BaCuB2O5 in C2, #5 | r2SCANh | calculated E_gap: 3.10 eV
La3CuGeSe7 in P63, #173 | revTPSS | calculated E_gap: 1.34 eV; vs lab value: band gap = 2.0 eV (hexagonal, approximate value)
rock-salt sodium fluoride | r2SCANh | calculated E_gap: 8.38 eV; vs lab value: band gap = 11.5 eV
cubic elpasolite Cs2KMnF6 | revPBE | calculated E_gap: 0.45 eV
layered lithium cobalt oxide | r2SCAN meta-GGA | calculated E_gap: 1.91 eV
Ba5(BO3)3F in Pnma | B3LYP | calculated E_gap: 5.75 eV; vs lab value: optical gap = 5.3 eV (orthorhombic, Sr5(BO3)3F type, single crystal, 300 K, optical absorption)
boron subphosphide in R-3m, #166, r2SCAN-optimized structure | B3LYP | calculated E_gap: 3.73 eV; vs lab value: band gap = 3.4 eV (rhombohedral, 298 K, indirect)
TlAgTe2 in I-4m2 | HSE06+D3 | calculated E_gap: 0.00 eV; vs lab value: TlAgTe2 (phase not stated): band gap = 0.6 eV
half-Heusler TiPtSn in F-43m, #216 | HSE06+D3 | calculated E_gap: 1.40 eV
CaPtO3 in Cmcm, #63 | r2SCAN0 | calculated E_gap: 4.26 eV
HfGeO4 in I41/a | HSEsol | calculated E_gap: 6.28 eV
iron trigallide in P42/mnm, #136, r2SCAN-optimized structure | r2SCAN with spin-orbit coupling | calculated E_gap: 0.61 eV